Simulation summary

compound & space group & case & method & result & expt. \\
\hline
AsBrZn$_{2}$ & I$\bar{4}$2d & with the lattice vectors of Zn$_{2}$PBr & PBEsol & calculated E$_{g}$ (direct) 1.316 eV & - \\
antifluorite Mg$_{2}$Si & - & uniaxial [001] strain of -3.6%, laterally clamped & TASK & calculated E$_{g}$ (direct) 2.801 eV & unstrained Mg2Si (Fm-3m): smallest direct gap = 2.17 eV \\
AgClCs$_{2}$ & P4/mmm & - & HSE06 & calculated E$_{g}$ (direct) 1.783 eV & - \\
In$_{2}$O$_{7}$Ti$_{2}$ & C2/m & -1% biaxial strain parallel to (001) & HLE17 & calculated E$_{g}$ (direct) 3.558 eV & - \\
AlCl3 & R-3, no. 148 & pressure: 4.5 GPa & vdW-DF2 & calculated E$_{g}$ (direct) 5.202 eV & - \\
HKS & R3m & - & HSEsol & calculated E$_{g}$ (direct) 4.231 eV & - \\
Zn2PN3 & Cmc21 & -2% biaxial strain in the (010) plane & B1WC & calculated E$_{g}$ (direct) 4.917 eV & - \\
θ-Al$_{2}$O$_{3}$ & C2/m & uniaxial strain ε = +2.4% along [100] & HSE06 & calculated E$_{g}$ (direct) 6.759 eV & unstrained Al2O3 (sapphire, R-3c): band gap = 9.0 eV (300 K) \\
Cs2AgCl7 & I4/mmm & +2.4% uniaxial strain along [001] & PBEsol & calculated E$_{g}$ (direct) 0.984 eV & - \\
NaTlS2 & P-6m2 & - & HSE06 & calculated E$_{g}$ (direct) 0.858 eV & - \\
KAsF4 & C2 & +1.5% biaxial strain in the (001) plane, other dimensions held & HSE06 & calculated E$_{g}$ (direct) 6.449 eV & - \\
CsRb2KH4 & P4/mmm, no. 123 & -3% equibiaxial strain in (001) & revTPSS & calculated E$_{g}$ (direct) 2.683 eV & - \\
BPSi$_{2}$ & I$\bar{4}$2d & at a pressure of 4 GPa & DD-r2SCANH & calculated E$_{g}$ (direct) 0.937 eV & - \\
cubic SiSr$_{2}$ & - & - & TASK & calculated E$_{g}$ (direct) 0.978 eV & - \\
CaIO$_{6}$Tl & P312 & - & PBEsol+D3(BJ) & calculated E$_{g}$ (direct) 1.786 eV & - \\
In2C3N6 & C2/m & +1.5% uniaxial strain along [100] & B3LYP & calculated E$_{g}$ (direct) 3.157 eV & - \\
Al$_{2}$As$_{2}$In$_{3}$P$_{3}$ & R3m & - & HSE06 & calculated E$_{g}$ (direct) 1.439 eV; directional harmonic mean hole mass ⟨1/m$_{h}$*⟩⁻¹ 0.233 mₑ & - \\
β-Ga2Se3 & Cc & - & DD-RSH-CAM & calculated E$_{g}$ (direct) 2.426 eV & band gap = 1.98 eV (β, 300 K, electrical) \\
MgCd4Te5 & I-4m2 & -1% biaxial strain in the (001) plane & HSE06 & calculated E$_{g}$ (direct) 1.795 eV; strain-induced change in total energy 0.919 meV atom⁻¹; average of the two in-plane principal stresses (tension taken as positive) -0.424 GPa & - \\
La$_{4}$O$_{12}$Ti$_{3}$ & R$\bar{3}$ & +2.25% biaxial strain parallel to (0001) & HSE06 & calculated E$_{g}$ (direct) 4.353 eV & unstrained La4O12Ti3 (R-3): band gap = 3.95 eV (powder, diffuse reflectance onset) \\
O$_{4}$SbSc & P2$_{1}$/c & - & DSH & calculated E$_{g}$ (direct) 5.312 eV & - \\
CaZn3SeTe3 & R3m & at 4 GPa & DD-RSH-CAM & calculated E$_{g}$ (direct) 3.050 eV & - \\
CdIn$_{4}$P$_{4}$Se & R3m & - & HSE06 & calculated E$_{g}$ (direct) 1.197 eV; directional harmonic mean hole mass ⟨1/m$_{h}$*⟩⁻¹ 0.209 mₑ & - \\
Al$_{2}$As$_{2}$BSb & Pm & - & HSE06 & calculated E$_{g}$ (direct) 1.603 eV & - \\